First-principles data

CaTaNb2O6 (Cm), on the lattice of BaTaNb2O6 by GGA-PBEsol => theoretical band gap 0.00 eV
monoclinic TiTa2NbC4 (Cm), biaxially strained by +1.5% in the (010) plane by GGA-PBE => volume 11.2 Å³/atom
orthorhombic In4PSb3 (Pmm2) by LDA (remark: doubtful: it includes the strain energy of another functional's geometry) => formation energy -0.10 eV/atom
rhombohedral ScBi2FeO6 (R3), uniaxial strain ε = +1.5% along [0001] by SCAN (remark: not the ground state) => largest spin moment on one atom 4.100 μB
tetragonal ThNi2Ge2 (I4/mmm), biaxially strained by +1.5% in the (001) plane by LAK => density of states within about 0.2 eV of the Fermi level 0.506 states/eV per atom
half-Heusler yttrium platinum antimonide, biaxially strained by -2% in the (001) plane by GGA-PBEsol => hole mass (harmonic mean over directions) 0.113 m_e, energy relative to the unstrained cell 11.48 meV/atom, mean in-plane stress, positive in tension -4.050 GPa
tetragonal lithium chloride (LiCl) (I4/mmm) by optB88-vdW => theoretical band gap 5.58 eV [experiment: LiCl (phase not stated): band gap 9.4 eV (minimum gap)]
orthorhombic IrMoO5 (Pmma), under +2.4% shear between [001] and [010] by r²SCAN (remark: doubtful: the cell may not be fully relaxed) => mean distance to the nearest neighbour 1.892 Å, shortest distance from O to its first shell of neighbours 1.840 Å
Nb2PtNiSi2 (P21/m) by MACE-MPA-0 (machine-learned potential) (remark: without LO-TO splitting) => highest zone-center phonon 367 cm-1
cubic iron platinum (FePt) (Pm-3m), at the lattice parameters of FeCo by GGA-PBE => magnetic moment 1.43 μB/atom [experiment: unstrained FePt (P4/mmm): saturation moment per atom 1.7 μB (magnetization)]
WGeSi (Cmcm), +2% biaxial strain in the (010) plane by PET-OMAD-S (machine-learned potential) => volume 14.6 Å³/atom
monoclinic WGeSiO6 (P2) by PET-OMat-S (machine-learned potential) => volume 16.8 Å³/atom
tetragonal Cu2GaAlTe4 (I-4) by WC => theoretical smallest direct gap 0.651 eV [experiment: Cu2GaAlTe4 (alloy, I-42d): band gap 1.45 eV (nanostructure)]
α-quartz silica (P3121), biaxially strained by -3% in the (0001) plane by PET-OMat-S (machine-learned potential) => volume 12.6 Å³/atom [experiment: unstrained SiO2 (P3221): volume 12.54 Å³/atom (diffraction)]
t-hafnia, at a pressure of 2 GPa by GGA-PBE => change in volume -1.117 %
hexagonal In2Si3O9 (P63/mcm) by HSE06@PBE => theoretical band gap 4.21 eV
orthorhombic ZrWO4F2 (Pmmm) by PET-OMAD-S (machine-learned potential) => volume 15.8 Å³/atom
hexagonal SnMoS4 (P-6m2), uniaxial strain ε = +1.5% along [0001] by PBE+D3(BJ) => lattice constant a 3.365 Å, lattice constant c 12.06 Å, density 4.814 g/cm³, mean distance to the nearest neighbour 2.501 Å, shortest distance from Mo to its first shell of neighbours 2.456 Å, longest distance from Mo to its first shell of neighbours 2.456 Å
zinc-blende SiGe, biaxially strained by -1.5% in the (001) plane by WC => volume 20.8 Å³/atom
tetragonal PtGeSeTe (P4/mmm) by GGA-PBEsol => density of states within about 0.2 eV of the Fermi level 0.370 states/eV per atom, mean Fermi velocity 10.00 10⁵ m/s, shear modulus (Hill average) 43.55 GPa, Young's modulus (Hill average) 113.5 GPa, elastic constant C11 159.2 GPa, elastic constant C12 114.8 GPa
Mn2STe (Pm) by GGA-PBE (remark: doubtful: the gap is so narrow that the bands may be inverted) => hole mass (harmonic mean over directions) 0.523 m_e
wurtzite indium arsenide (P63mc), under +0.75% shear between [1-100] and [11-20] by GFN1-xTB (tight binding) (remark: without LO-TO splitting) => highest zone-center phonon 232 cm-1 [experiment: InAs (P63mc): highest zone-centre phonon 217.2 cm⁻¹ (nanostructure, 78 K, Raman scattering)]
trigonal Ga2SbB3N6 (P3m1) by GGA-PBE => volume 9.5 Å³/atom
tetragonal Co2NiPtCu4 (P4mm) by GGA-PBE => lattice constant a 2.628 Å, lattice constant c 14.12 Å, density 10.66 g/cm³, mean distance to the nearest neighbour 2.530 Å
FeB-type YNi (Pnma), at a pressure of 10 GPa by GGA-PBEsol => longest distance from Y to its first shell of neighbours 2.779 Å, change in volume -9.555 %
Ga4TeSe2S (P3m1) by PBE+D3(BJ) => bulk modulus 31 GPa
Si5GeSb8 (Pm) by GGA-PBEsol => mean distance from the Sb site to its 3 nearest neighbours 2.649 Å
bismuth(III) sulfide (Bi2S3), isolated sheet, in-plane strain: -1%, biaxial by GGA-PBEsol (remark: without LO-TO splitting) => highest zone-center phonon 290 cm-1
zinc-blende ZnS (F-43m), uniaxial strain ε = +0.8% along [001] by PET-OMAD-S (machine-learned potential) => lowest optical phonon at the zone centre (negative if imaginary) 276.5 cm⁻¹
hexagonal AgYO2 (P63/mmc), biaxially strained by -0.5% in the (11-20) plane by PET-OMAD-S (machine-learned potential) => energy relative to the unstrained cell 0.674 meV/atom, mean in-plane stress, positive in tension -1.312 GPa
IrNiCu (P3m1) by GGA-PBE => magnetic moment 0.22 μB/atom
rhombohedral Ti2RuFeO6 (R3), uniaxial strain ε = -0.75% along [11-20] by GGA-PBEsol => theoretical smallest direct gap 0.593 eV